Computed values

When S4TiZr (P2/m) is calculated with HSEsol, the theoretical E_gap is 0.95 eV.

In the lab, MgO2 (Pa-3) shows an optical gap of 4.41 eV (nanostructure, UV-Vis absorption). We ran hybrid DFT (HSE06) on MgO2 (Cmcm) and found that its theoretical E_gap is 4.03 eV.

When Cu4Zn2SiGeS8 (Pm) (on the lattice of Cu4Cd2SiGeS8) is calculated with hybrid DFT (HSE06), the theoretical E_gap is 1.87 eV.

When Si2TiV2 (P4/mbm) is calculated with hybrid DFT (HSE06), the theoretical E_gap is 0.00 eV.

When GaAlTe2Se (Cm) is calculated with DFT-PBEsol, the theoretical E_gap is 0.00 eV.

We ran DFT-PBEsol on C6Si5W (P3m1) and found that its theoretical E_gap is 0.00 eV.

When HfMg2O4 (C2/m) is calculated with DFT (r2SCAN), the theoretical E_gap is 4.49 eV.

When unstrained BaSi2 (orthorhombic BaSi2 type, Pnma) is measured, the band gap is 1.3 eV (300 K, indirect). When trigonal BaSi2 ((11-20)-plane biaxial strain: -2.25%, cell clamped out of plane) is calculated with SCAN+rVV10, the theoretical E_gap is 0.00 eV.

We ran hybrid DFT (HSE06) on OsY3Zn2 (P4/mmm) and found that its theoretical E_gap is 0.00 eV.

We ran DFT (r2SCAN) on Nb2W3 (R-3m) and found that its theoretical E_gap is 0.00 eV.

We ran r²SCAN+rVV10 on In2AlP3 (P-3m1) and found that its theoretical E_gap is 0.00 eV.

When AlO3Y (Imma) is calculated with DD-r²SCANH, the theoretical E_gap is 7.28 eV.